Simulation summary

Compound & Space group & Case & Functional & Remark & Result & experiment \\
\hline
HgZn6Te7 & P1 & I substituting for Te (site 1 of 7), 1 in 14 & HSE06 hybrid DFT & - & calculated max. energy gap near E$_F$ 1.601 eV; calculated energy gap between occupied and unoccupied states 0.000 eV & - \\
CdAs$_2$ & I4$_1$22, tetragonal & Sb incorporated on the As sublattice, 1 in every 16 substituted & HSE06 hybrid DFT & - & calculated max. energy gap near E$_F$ 0.884 eV; calculated energy gap between occupied and unoccupied states 0.884 eV & undoped CdAs2 (I4122): band gap 1.0 eV (298 K) \\
Sr$_2$CoB$_2$O$_6$ & C2/m, monoclinic & - & DFT (PBEsol) & not the ground state; doubtful & calculated max. energy gap near E$_F$ 0.692 eV & band gap 3.5 eV (powder, UV-vis diffuse reflectance) \\
cinnabar-type HgSe & - & S incorporated on the Se sublattice, 1 in every 12 substituted & HSE06+D3 & - & calculated max. energy gap near E$_F$ 1.657 eV; calculated energy gap between occupied and unoccupied states 1.657 eV & undoped HgSe (F-43m): band gap 0.0 eV (zero-gap material) \\
In$_4$Se$_3$S & P6$_3$mc, hexagonal & Cl incorporated on the S sublattice, 1 in every 6 substituted & r2SCAN+D4 & - & calculated max. energy gap near E$_F$ 0.734 eV; calculated energy gap between occupied and unoccupied states 0.000 eV & - \\
Ge3SSeTe & P1, no. 1 & neutral antisite Te on the Se sublattice (TeSe) (3-fold site), 36-atom supercell & optB88-vdW & - & calculated max. energy gap near E$_F$ 0.355 eV; calculated energy gap between occupied and unoccupied states 0.355 eV & - \\
RhAlCl$_6$ & - & sheet & HSEsol & - & calculated max. energy gap near E$_F$ 3.675 eV; calculated energy gap between occupied and unoccupied states 3.675 eV & - \\
tetradymite-type Sb$_2$SeTe$_2$ & R-3m, rhombohedral & Ge incorporated on the Se sublattice, 1 in every 7 substituted & HSE06+D3(BJ) & doubtful: the step to a band edge, which was taken from another method's bands, may not hold here & calculated max. energy gap near E$_F$ 0.237 eV & undoped Sb2SeTe2 (R-3m): band gap 0.34 eV (296 K, optical transmission) \\
Zn3Se2Te & C222 & - & PBEsol0 & - & calculated max. energy gap near E$_F$ 2.648 eV; calculated energy gap between occupied and unoccupied states 2.648 eV & - \\
trirutile Ta$_2$VO$_6$ & - & - & HSE03 & not the ground state & calculated max. energy gap near E$_F$ 1.241 eV; calculated energy gap between occupied and unoccupied states 1.241 eV; highest spin magnetic moment among all atomic sites 2.334 μB & - \\
Cd$_3$Zn$_2$Te$_5$ & I-4m2, tetragonal & neutral Zn-on-Te antisite (site 3 of 3), supercell of 30 atoms & r2SCAN+D3(BJ) & - & calculated max. energy gap near E$_F$ 0.513 eV; calculated energy gap between occupied and unoccupied states 0.513 eV & Zn0.40Cd0.60Te (alloy, F-43m): band gap 1.84 eV (film, 4.5 K, exciton photoluminescence plus binding energy) \\
AlPS$_2$Se$_2$ & P222, orthorhombic & - & r2SCAN+D3(BJ) & - & calculated max. energy gap near E$_F$ 1.849 eV; calculated energy gap between occupied and unoccupied states 1.849 eV & - \\
thortveitite-type In$_2$Ge$_2$O$_7$ & C2/m, monoclinic & - & DSH & - & calculated max. energy gap near E$_F$ 5.481 eV; calculated energy gap between occupied and unoccupied states 5.481 eV & band gap 4.43 eV \\
yttrium aluminum garnet (Y$_3$Al$_5$O$_{12}$) & - & Hf incorporated on the Y sublattice, 1 in every 12 substituted & DD-RSH-CAM & - & calculated max. energy gap near E$_F$ 5.591 eV; calculated energy gap between occupied and unoccupied states 2.542 eV; net magnetic moment of the simulation cell (spin only) 1 μB; highest spin magnetic moment among all atomic sites 0.601 μB & undoped Y3Al5O12 (garnet, Ia-3d): optical gap 6.2 eV (approximate, ultraviolet absorption) \\
β-Al$_2$TiO$_5$ & - & Fe incorporated on the Ti sublattice, 1 in every 6 substituted & HSE06 hybrid DFT & - & calculated max. energy gap near E$_F$ 2.519 eV; calculated energy gap between occupied and unoccupied states 2.519 eV; net magnetic moment of the simulation cell (spin only) 4 μB; highest spin magnetic moment among all atomic sites 3.339 μB & - \\
CsGeO$_6$I & P312, trigonal & - & r2SCAN meta-GGA & - & calculated max. energy gap near E$_F$ 3.418 eV; calculated energy gap between occupied and unoccupied states 3.418 eV & - \\